{"formula": "GaAlS₂Se", "sg": "Cm, no. 8", "case": "neutral vacancy on the Al sublattice (V_Al), 30-atom cell, from the pure elements", "xc": "DFT (PBEsol)", "E_f [eV]": 4.7}
{"formula": "ordered In₀.₆Ga₀.₄P", "sg": "C2, no. 5", "xc": "PET-OMat-S+D3(BJ) (machine-learned potential)", "Voigt–Reuss–Hill shear modulus [GPa]": 37.18, "E_VRH [GPa]": 95.02, "Voigt-Reuss-Hill Poisson ratio ν_VRH": 0.278, "Vickers hardness (empirical model) [GPa]": 5.615, "isotropic aggregate V_P [km/s]": 5.145, "v_t (polycrystal) [km/s]": 2.854}
{"formula": "monoclinic HfO2", "sg": "P21/c", "case": "In substituting for Hf, 1 in 8", "xc": "r2SCAN+D3(BJ)", "net μ_spin per cell [μ_B]": 1, "maximum spin magnetic moment on a single atom [μ_B]": 0.188}
{"formula": "Zn3In", "sg": "Cmcm", "case": "(010) surface, 12.6 Å film", "xc": "HSE12", "calculated VBM–CBM gap [eV]": 0.0}
{"formula": "SnGe5Te6", "sg": "Pm", "case": "neutral Te interstitial, 24-atom cell", "xc": "hybrid DFT (HSE06)", "calculated electronic gap between occupied and empty levels [eV]": 0.000}
{"formula": "IrNi₃Se₈", "case": "neutral vacancy on the Se sublattice (V_Se) (next to 3 Ni) in a sheet, 36-atom cell", "xc": "hybrid DFT (HSE06)", "remark": "doubtful", "E_vac − E_F [eV]": 5.6}
{"formula": "ZrNbNi₂Si₄", "sg": "P4mm, no. 99", "xc": "DFT (r2SCAN)", "cell parameter a [Å]": 3.603, "lattice constant c [Å]": 8.903, "D_calc [g/cm^3]": 5.947, "avg. NN distance r_NN [Å]": 2.454, "average distance between Zr and its 12 nearest neighbours [Å]": 2.878}
{"formula": "Cu₂HgSnS₄", "sg": "I4̄2m, no. 121", "case": "vanadium incorporated on the Sn sublattice, 1 in 4", "xc": "DFT (r2SCAN)", "net μ_spin per cell [μ_B]": 1.002, "maximum spin magnetic moment on a single atom [μ_B]": 1.304}
{"formula": "CaRhN", "sg": "P4/mmm, no. 123", "xc": "r2SCAN+SOC", "ΔH_f [eV/atom]": -0.7}
{"formula": "Ta3Nb2TiC6", "sg": "P-1", "case": "Si substituting for C (next to 2 Nb, 3 Ta and 1 Ti), 1 in 12", "xc": "SG4", "DOS within ~0.4 eV of E_F [states/eV per atom]": 0.340}
{"formula": "MgHg₂SeTe₂", "sg": "Cm, no. 8", "xc": "DFT (PBEsol)", "mean atomic volume [Å^3/atom]": 32}
{"formula": "Pt₉AgCu₂", "sg": "P4/mmm, no. 123", "case": "neutral Ag-on-Pt antisite defect (Ag_Pt) (site 4 of 4), 48-atom cell, from the pure elements", "xc": "SevenNet-l3i5 (machine-learned potential)", "E_f [eV]": 0.1}
{"formula": "LaYSc6", "sg": "P-6m2", "xc": "hybrid DFT (HSE06)", "ΔH_f [eV/atom]": 0.0}
{"formula": "monoclinic FeAsO4", "sg": "P21/c", "xc": "AM05", "remark": "not the ground state", "maximum spin magnetic moment on a single atom [μ_B]": 3.948, "lab value": "ordered moment = 4.01 μB (for Fe, 4.2 K, time-of-flight neutron powder diffraction)"}
{"formula": "Ni2AuInSb", "sg": "P3m1", "case": "neutral Sb vacancy, 45-atom cell, from the pure elements", "xc": "DFT (r2SCAN)", "E_f [eV]": 2.2}
{"formula": "HfZr3MoC5", "sg": "R3m", "case": "F substituting for C (site 3 of 5), 1 in 15", "xc": "hybrid DFT (HSE06)", "DOS within ~0.4 eV of E_F [states/eV per atom]": 0.201}
{"formula": "PtPd4Bi", "sg": "C2/m", "case": "(100) surface, 9.3 Å film", "xc": "DFT (PBEsol)", "calculated VBM–CBM gap [eV]": 0.0}
{"formula": "Ti₆V₂CN₃", "sg": "Cm, no. 8", "xc": "DFT (r2SCAN)", "DOS within ~0.4 eV of E_F [states/eV per atom]": 0.619}
{"formula": "ordered Mg₀.₅Hg₀.₂₅Zn₀.₂₅S", "sg": "P3m1, no. 156", "case": "neutral vacancy on the S sublattice (V_S) (next to 1 Hg and 3 Zn), 32-atom cell", "xc": "HISS", "calculated widest band gap in the vicinity of the Fermi level [eV]": 2.394, "calculated electronic gap between occupied and empty levels [eV]": 2.394}
{"formula": "In2Al3P2Sb3", "sg": "Cm", "case": "neutral O interstitial, 30-atom cell, from the pure elements", "xc": "DFT (r2SCAN)", "E_f [eV]": -3.2}
{"formula": "IrAg₂Zn₆", "sg": "C2/m, no. 12", "xc": "SevenNet-l3i5 (machine-learned potential)", "bulk modulus [GPa]": 110}
{"formula": "Sr₂Bi₃", "sg": "Immm, no. 71", "xc": "DFT (PBEsol)", "cell parameter a [Å]": 4.561, "cell parameter along the b axis [Å]": 7.922, "lattice constant c [Å]": 9.522, "D_calc [g/cm^3]": 7.744, "avg. NN distance r_NN [Å]": 3.335, "shortest nearest-neighbor distance [Å]": 3.218}
{"formula": "InAl₂P₂As (010) surface", "sg": "Cm, no. 8", "case": "10.0 Å film", "xc": "LAK", "E_vac − E_VBM [eV]": 5.8}
{"formula": "La8Ge5Sb", "sg": "I-4", "case": "neutral La vacancy (3-fold site), 28-atom cell, from the pure elements", "xc": "hybrid DFT (HSE06)", "remark": "doubtful: it includes the strain energy of another functional's geometry", "E_f [eV]": 3.0}